Q: What does DFT (PBEsol) give for ordered ScAl0.5In0.5O3 (space group P2_1/c)?
A: The direction-averaged optical dielectric constant is 4.726 and the n∞ (orientational average) is 2.174.

Q: What does r2SCAN meta-GGA give for Sc3CoCu2 (space group P2/m)?
A: The density of states within about 0.4 eV of the Fermi energy is 0.650 states/eV per atom, the spin polarization P close to the Fermi level is -2.03 % and the maximum spin magnetic moment on a single atom is 1.225 Bohr magnetons.

Task: estimate the TM result for PtNi (space group R-3m) (on the lattice of CuNi).
Answer: net magnetization 0.43 μ_B/atom
When unstrained Ni0.5Pt0.5 (alloy, Fm-3m) is measured, the saturation moment per atom is 0.22 μB (average moment per atom).

Q: What does r²SCANh give for AcSBr (space group P4/nmm) (uniaxial strain ∥ [001]: +1.2%)?
A: The computed minimum direct band gap is 4.464 eV, the energy difference ΔE with respect to the unstrained lattice is 1.020 meV atom⁻¹ and the σ (uniaxial, tension positive) is 0.918 GPa.